1. orthorhombic CaSi6 in Cmcm: PBE+D3 E_form -0.08 eV/atom
2. rhombohedral ordered LiTa0.5Nb0.5O3 in R-3: CHGNet 0.3.0 (machine-learned potential) K0 126 GPa
3. tetragonal TiSi4C5 in I-4m2: PET-MAD-S 1.6 (machine-learned potential) K0 201 GPa
4. CdFeSe2 in Cm: PBEsol (remark: doubtful) electronic DOS in a window of about ±0.4 eV centered on the Fermi energy 0.745 states/eV per atom
5. rhombohedral Cu2PF in R-3m, at 4 GPa: PBEsol volume per atom 11.7 Å³/atom
6. InN, -4.5% equibiaxial strain in (10-10): r²SCAN lattice parameter c 5.470 Å, mass density 7.191 g/cm3, average distance from each atom to its closest neighbor 2.134 Å, minimum first-shell distance around In 2.134 Å, distance from In to its farthest first-shell neighbor 2.141 Å, (10-10) out-of-plane strain 4.287 %; vs measured: unstrained InN (P63mc): a = 3.53, c = 5.69 Å; unstrained InN (wurtzite, P63mc): density = 6.88 g/cm³ (300 K)
7. trigonal Ti3Se4Te2 in P-3m1: LDA calculated band gap 0.00 eV
8. tetragonal VO2 in I4/m, at 15 GPa: PBEsol (remark: doubtful: the average over energy may be far from the value at the Fermi level itself, and can even change the other way) electronic DOS in a window of about ±0.4 eV centered on the Fermi energy 0.465 states/eV per atom, spin polarization P close to the Fermi level 65.54 %
9. tetragonal ordered Ba0.5Sr0.5Hf0.5Zr0.5O3 in P4/nmm: PBEsol (remark: doubtful) mh* (harmonic average over directions) 1.197 m₀
10. hexagonal CsBa2PI2 in P-6m2, at the lattice parameters of CsBa2PBr2: PBE0 calculated direct gap Eg,dir 2.855 eV
11. cubic KNbH3 in Pm-3m: PET-OMat-S (machine-learned potential) volume per atom 13.4 Å³/atom
12. tetragonal BaFe2As2 in I4/mmm, -2.25% biaxial strain in the (110) plane: MACE-MPA-0 (machine-learned potential) energy difference ΔE with respect to the unstrained lattice 9.422 meV atom⁻¹, mean biaxial stress (tension positive) -3.514 GPa
13. orthorhombic NbWV2O8 in Imm2: r²SCAN (remark: doubtful: it includes the strain energy of another functional's geometry) E_form -2.64 eV/atom
14. rhombohedral AgNaCl2 in R-3m: PBE E_form -1.13 eV/atom
15. hexagonal ordered Ni2Si0.5Ge0.5 in P-6m2: PBEsol E_form -0.46 eV/atom
16. cubic perovskite BaTiO3: r²SCAN mass density 6.077 g/cm3, average distance from each atom to its closest neighbor 2.162 Å, lattice constant a 3.994 Å, mean distance between the barium site and the 12 closest atoms 2.824 Å; vs measured: density = 6 g/cm³ (cubic perovskite, approximate), a = 4.01 Å (cubic perovskite)
17. trigonal ordered In0.75Al0.25N in P3m1: r²SCAN C13 98.86 GPa, C33 286.4 GPa, C44 55.12 GPa, Poisson's ratio (Voigt–Reuss–Hill average) 0.315, hardness (Vickers, empirical estimate) 9.735 GPa, longitudinal wave speed cL in a polycrystal 6.201 km s⁻¹
18. cubic SrZrFe4 in F-43m, at 4 GPa: PBE (remark: doubtful) DOS at EF 1.370 states/eV per atom, spin polarization P close to the Fermi level -54.68 %
19. cubic CoFe in Pm-3m: PBEsol magnetization M 2.19 Bohr magnetons per atom; vs measured: saturation moment per atom = 2.4 μB (nearly complete atomic order)
20. Fe2Pt3Pd3 in P4mm: TPSS magnetization M 1.07 Bohr magnetons per atom
21. cubic VN: PBEsol volume per atom 8.5 Å³/atom; vs measured: volume = 8.82 Å³/atom (293 K, diffraction)
22. tetragonal K2Y2V3O10 in I4/mmm: r²SCAN magnetization M 0.18 Bohr magnetons per atom
23. gamma′-TaCo3, (110) biaxial strain, ε∥ = +1.5%, ε⊥ = 0: EAM (force field) energy difference ΔE with respect to the unstrained lattice 8.706 meV atom⁻¹, mean biaxial stress (tension positive) 7.315 GPa
24. orthorhombic SiO2 in Fddd, -0.5% equibiaxial strain in (001): non-SCC DFTB (tight binding) volume per atom 13.0 Å³/atom; vs measured: unstrained SiO2 (P3121): volume = 12.62 Å³/atom (diffraction)
25. monoclinic ordered In0.75Ga0.25As0.25Sb0.75 in Cm, [100] axis strained by +1.5%, remaining dimensions unchanged: PBEsol average distance from each atom to its closest neighbor 2.663 Å, minimum first-shell distance around In 2.664 Å, distance from In to its farthest first-shell neighbor 2.853 Å
26. cubic GeSb in Fm-3m, at the lattice parameters of SnSb: PBE C44 13.24 GPa, Poisson's ratio (Voigt–Reuss–Hill average) 0.178, longitudinal wave speed cL in a polycrystal 2.890 km s⁻¹, polycrystalline transverse sound velocity 1.810 km s⁻¹, Debye temperature derived from elastic moduli 190.5 K
27. rhombohedral Cs2TiBr3I3 in R3m: r²SCAN (remark: doubtful) CBM effective mass 2.18 m₀
28. orthorhombic LaTiNO2 in Pmma: PBE volume per atom 12.5 Å³/atom
29. HfZrO4 in Cmmm, at 12 GPa: SevenNet-0+D3(BJ) (machine-learned potential) volume per atom 12.2 Å³/atom
30. CdZnSSe in P3m1, -1.2% biaxial strain in the (0001) plane: PBE energy difference ΔE with respect to the unstrained lattice 2.576 meV atom⁻¹, mean biaxial stress (tension positive) -1.248 GPa
31. MnCoPtPd in Pmm2, -1% uniaxial strain along [100]: PBE volume per atom 13.9 Å³/atom
32. tetragonal RuNiAl2 in P4/mmm: SevenNet-0 (machine-learned potential) volume per atom 13.0 Å³/atom